Calculated properties

Compound; Symmetry; System; lab value; Method; Remark; Result
PZT 50/50; #8; -1.5% biaxial strain parallel to (010); -; LDA; -; V/N 12.9 Å³ per atom
Lu₃AgO₆; #10; -; -; r2SCAN; doubtful; low-frequency dielectric constant 22.2
AgAl; #63; in the AgSn lattice; -; LDA; -; "DOS within ~0.2 eV of E_F 0.383 states/eV per atom; mean Fermi velocity ⟨v_F⟩ 9.513 10⁵ m/s"
hexagonal Sb2Te; P-3m1; +0.8% uniaxial strain along [1-100]; -; LDA; -; "DOS within ~0.2 eV of E_F 0.088 states/eV per atom; strain-induced change in total energy 0.304 meV atom⁻¹; uniaxial tensile stress (negative in compression) 0.427 GPa"
KBe₂BO₃F₂; #155; -1.5% biaxial strain parallel to (101̄0); unstrained KBe2BO3F2 (R32): optical gap 8.45 eV (UV absorption edge); HSE06; -; calculated energy gap 8.23 eV
V2MoRu; P4/mmm; -; -; MS-B86bl; -; "DOS within ~0.2 eV of E_F 0.459 states/eV per atom; mean Fermi velocity ⟨v_F⟩ 4.681 10⁵ m/s"
MgV₄GaC₂; #187; -; -; r2SCAN; -; "unit cell dimension a 2.935 Å; lattice constant c 13.39 Å; density 5.349 g/cm3; mean nearest-neighbour distance 2.207 Å"
indium(III) chloride; #12; -; -; HSE06+D3; -; V/N 27.7 Å³ per atom
SnSi₅; #119; -; -; revPBE0; -; calculated minimum direct band gap 1.609 eV
lithium hydrogen selenide; #9; +1.6% strain along the [001] axis, no transverse cell relaxation; -; HSE06; -; "calculated minimum direct band gap 3.869 eV; strain-induced change in total energy 0.471 meV atom⁻¹; uniaxial tensile stress (negative in compression) 0.505 GPa"
RbNaAg₂Te₂; #164; -; -; PBEsol; -; calculated energy gap 0.45 eV
NbZnIn₂; #123; -; -; HSE06; -; calculated energy gap 0.00 eV
La2SeSCl2; Pmn21; -; -; SevenNet-l3i5 (machine-learned potential); -; V/N 24.8 Å³ per atom
PtHgF₆; #148; -; -; PET-OMat-S (machine-learned potential); -; lowest zone-center optical phonon frequency (negative if imaginary) 96.26 cm^-1
RbVBr₆; #12; -; -; r2SCAN; -; lowest zone-center optical phonon frequency (negative if imaginary) 29.69 cm^-1
Lu2S2Te; P-3m1; -; -; PBEsol; -; V/N 24.3 Å³ per atom
Ca3SrNb2O9; P-3m1; -; -; PBEsol; -; calculated minimum direct band gap 3.058 eV
In₂Al₂AsN₃; #156; -; -; PET-OMAD-S (machine-learned potential); -; V/N 15.3 Å³ per atom
HfZr₂; #191; (0001) plane strained biaxially by -1.5%, remaining dimensions unchanged; -; rev-vdW-DF2; -; lowest zone-center optical phonon frequency (negative if imaginary) 84.06 cm^-1
InAlSb₂; #156; -0.75% biaxial strain parallel to (0001); -; r2SCAN; -; "strain-induced change in total energy 1.246 meV atom⁻¹; half-trace of the in-plane stress tensor (compression negative) -0.844 GPa"
Zn₃SeTe₂; #156; -; -; PET-OMat-S (machine-learned potential); without LO-TO splitting; maximum zone-center phonon frequency (no LO-TO splitting) 205 cm^-1
CoNi₃Ag₂; #10; -; -; PBEsol; -; magnetic moment 0.54 μB/atom
Cs₂Ni₄Se₃S; #38; -; -; r2SCAN; -; "DOS within ~0.2 eV of E_F 0.993 states/eV per atom; VRH shear modulus G 16.55 GPa; E_Hill 43.80 GPa; VRH Poisson's ratio 0.323; polycrystalline P-wave velocity 3.325 km s⁻¹; aggregate shear-wave velocity V_S 1.700 km s⁻¹"
In5As4Sb; I-4m2; +2.4% uniaxial strain along [001]; -; HISS+SOC; -; V/N 29.3 Å³ per atom
InB₅P₃Sb₃; #156; -; -; r2SCAN; -; ΔH_f 0.07 eV per atom
Hf₃S₄Te₂; #12; -2% biaxial strain parallel to (100); -; HSE06+D3(BJ); -; V/N 23.9 Å³ per atom
HgPb₂Sn₃Te₆; #12; -; -; BEEF-vdW; doubtful: it includes the strain energy of another functional's geometry; ΔH_f -0.25 eV per atom
MgZn₄Te₅; #119; -; -; r2SCAN; -; conduction-band effective mass 0.13 m₀
Ca₃YAl₈; #156; -; -; PET-OMat-S (machine-learned potential); -; V/N 21.2 Å³ per atom
Sr₂La₂O₂S₃; #12; -; -; vdW-DF; -; V/N 26.5 Å³ per atom
Nb₃W₅; #123; -; -; HSE06; -; DOS within ~0.2 eV of E_F 0.408 states/eV per atom
2H-molybdenum ditelluride; -; +2.25% strain applied along the [11̄00] axis; unstrained MoTe2 (2H, P63/mmc): band gap 0.88 eV (300 K, infrared measurement at ambient conditions); LDA; -; calculated energy gap 0.64 eV